Within PBE+D3(BJ), paraelectric Nb2Bi2PbO9 is found to have a lattice parameter along the a axis of 3.925 Å, a cell parameter along the c axis of 24.68 Å, a ρ of 8.344 g/cm3, a mean nearest-neighbor separation of 2.113 Å, a minimum first-shell distance around Pb of 2.775 Å and a longest Pb–neighbour distance in the first coordination sphere of 2.794 Å. As measured, Nb2Bi2PbO9 (I4/mmm) has a = 3.887, c = 25.53 Å (diffraction). Within PBEsol, Ge5Si3 (space group P3m1) (-3.6% uniaxial strain along [0001]) is found to have a lattice parameter along the a axis of 3.971 Å, a cell parameter along the c axis of 12.47 Å, a ρ of 4.363 g/cm3, a mean nearest-neighbor separation of 2.377 Å, a minimum first-shell distance around Ge of 2.352 Å and a longest Ge–neighbour distance in the first coordination sphere of 2.428 Å. Within PBEsol, rhombohedral Co4CaO8 (space group R-3m) (+2% uniaxial strain along [0001]) is found to have a lattice parameter along the a axis of 5.569 Å, a cell parameter along the c axis of 16.52 Å, a ρ of 4.536 g/cm3, a mean nearest-neighbor separation of 1.909 Å, a minimum first-shell distance around O of 1.855 Å and a longest O–neighbour distance in the first coordination sphere of 1.885 Å. A freestanding sheet of Ga2AlLi3S6 was studied in PBEsol, where its lattice parameter along the a axis equals 5.462 Å, its unit-cell edge length b equals 16.38 Å, its mean nearest-neighbor separation equals 2.323 Å and its height difference Δz between the highest and lowest atoms equals 2.641 Å. Within PBE, M23C6-type Cr21Mo2C6 is found to have a lattice parameter along the a axis of 10.63 Å. Within PBEsol, tetragonal Ti2NaCAs (space group P4mm) is found to have a lattice parameter along the a axis of 4.034 Å, a cell parameter along the c axis of 5.850 Å, a ρ of 3.588 g/cm3, a mean nearest-neighbor separation of 2.254 Å, a minimum first-shell distance around C of 2.078 Å and a longest C–neighbour distance in the first coordination sphere of 2.078 Å. Within PBEsol, β-Ga2O3 (space group C2/m) (+1% uniaxial strain along [010]) is found to have a lattice parameter along the a axis of 12.22 Å, a unit-cell edge length b of 3.081 Å, a cell parameter along the c axis of 5.815 Å, a ρ of 5.859 g/cm3, a mean nearest-neighbor separation of 1.868 Å and a minimum first-shell distance around O of 1.840 Å. Experimentally, Ga2O3 (C2/m) has a = 4.982, c = 13.433 Å (298 K, on the paper's own axes). Experimentally, unstrained Ga2O3 (beta, C2/m) has a density of 5.88 g/cm³. Within PBEsol, orthorhombic TiTa5C6 (space group Cmmm) (+0.75% uniaxial strain along [100]) is found to have a lattice parameter along the a axis of 4.455 Å, a cell parameter along the c axis of 4.418 Å, a ρ of 13.08 g/cm3, a mean nearest-neighbor separation of 2.188 Å and a ⟨ε⊥⟩ of -0.119 %. Within PBEsol, tetragonal SnTiPb2O6 (space group I4mm) (-0.5% biaxial strain in the (001) plane) is found to have a lattice parameter along the a axis of 5.625 Å, a cell parameter along the c axis of 8.127 Å, a ρ of 8.743 g/cm3, a mean nearest-neighbor separation of 2.069 Å, a minimum first-shell distance around O of 1.871 Å and a longest O–neighbour distance in the first coordination sphere of 2.083 Å. orthorhombic Ni3Lu2Si5 (space group Ibam) (+1% uniaxial strain along [010]) was studied in PBE, where its lattice parameter along the a axis equals 9.522 Å, its unit-cell edge length b equals 11.06 Å, its cell parameter along the c axis equals 5.599 Å, its ρ equals 7.506 g/cm3, its mean nearest-neighbor separation equals 2.388 Å and its minimum first-shell distance around Si equals 2.239 Å. Experiment gives Ni3Lu2Si5 (Ibam) a = 9.604, b = 11.014, c = 5.512 Å (powder, X-ray diffraction, on the paper's own axes). Within r²SCAN+D3(BJ), InGa3Se3S (space group P3m1) (at 6 GPa) is found to have a lattice parameter along the a axis of 3.662 Å, a cell parameter along the c axis of 15.08 Å, a ρ of 5.621 g/cm3, a mean nearest-neighbor separation of 2.419 Å, a longest In–neighbour distance in the first coordination sphere of 2.552 Å and a relative change in volume ΔV/V0 of -12.07 %. Within PBE, monoclinic Ni3CoSi4 (space group Pm) (+1% uniaxial strain along [010]) is found to have a lattice parameter along the a axis of 5.173 Å, a unit-cell edge length b of 3.287 Å, a cell parameter along the c axis of 5.696 Å, a ρ of 5.955 g/cm3, a mean nearest-neighbor separation of 2.278 Å and a minimum first-shell distance around Co of 2.263 Å. In2GeSiO7 (space group Cm) (-2% biaxial strain in the (001) plane) was studied in PBEsol, where its lattice parameter along the a axis equals 6.449 Å, its unit-cell edge length b equals 8.572 Å, its cell parameter along the c axis equals 4.921 Å, its ρ equals 5.497 g/cm3, its mean nearest-neighbor separation equals 1.759 Å and its minimum first-shell distance around Si equals 1.604 Å. Within PBEsol, monoclinic MoTiSi2 (space group P2_1/m) (-1.2% uniaxial strain along [001]) is found to have a lattice parameter along the a axis of 4.843 Å, a unit-cell edge length b of 4.002 Å, a cell parameter along the c axis of 5.829 Å, a ρ of 5.880 g/cm3, a mean nearest-neighbor separation of 2.507 Å and a minimum first-shell distance around Mo of 2.519 Å. Within LDA, trigonal GaInAl2O6 (space group P-3m1) (+1.5% uniaxial strain along [0001]) is found to have a lattice parameter along the a axis of 3.127 Å, a cell parameter along the c axis of 11.91 Å, a ρ of 5.507 g/cm3, a mean nearest-neighbor separation of 1.908 Å, a minimum first-shell distance around Ga of 2.048 Å and a longest Ga–neighbour distance in the first coordination sphere of 2.048 Å. Within PBE+D3(BJ), trigonal ReMoW2Se8 (space group P3m1) (at 4 GPa) is found to have a lattice parameter along the a axis of 3.224 Å, a cell parameter along the c axis of 24.58 Å, a ρ of 9.615 g/cm3, a mean nearest-neighbor separation of 2.515 Å, a minimum first-shell distance around Se of 2.509 Å and a longest Se–neighbour distance in the first coordination sphere of 2.519 Å.